Compound, Space group, Case, Functional, Remark, Total magnetic moment per atom [μB/atom], measured
Mo2FeKO8, "P-3m1, trigonal", -, PBEsol+SOC, -, 0.42, -
Ni7Fe2, "P-31m, trigonal", "(0001) face, 6.0 Å film", PBEsol, -, 1.12, -
ULiN2, "I4_1/amd, tetragonal", "(001) face, 11.0 Å film", HSE06, -, 0.25, -
Pt8Cr2V, "Immm, orthorhombic", "(001) face, 17.3 Å film", vdW-DF2, -, 0.49, -
MgNi3, P63/mmc, -, r2SCAN, -, 0.36, -
Co2B, I4/mcm, -, PBEsol+SOC, -, 0.63, "saturation moment per atom 0.507 μB (Al2Cu type, bulk magnetic measurements)"
Ni3Ir2, "R-3m, rhombohedral", "(10-11) face, 6.8 Å film", LDA, -, 0.31, -
Fe2Ti4As3, "Amm2, orthorhombic", "(010) face, 16.6 Å film", r²SCAN+rVV10, doubtful, 0.43, -
LaTa2Fe3, P4/mmm, "(110) surface, 8.6 Å film", PBEsol, -, 0.30, -
PrGeSi, "Imma, orthorhombic", "(110) face, 4.3 Å film", PBEsol, "doubtful: the cells may differ in a second way, such as a distortion that only some of them made, so their differences needn't come from the stated change", 0.25, -
Al2FeMn, "Fm-3m, cubic", -, rev-vdW-DF2+SOC, -, 0.65, "Al2FeMn (alloy, Pm-3m): saturation moment per atom 0.4725 μB (5 K, vibrating sample magnetometry)"
Mg2NiO3, P-3m1, "(11-20) surface, 6.0 Å film", HISS, -, 0.33, -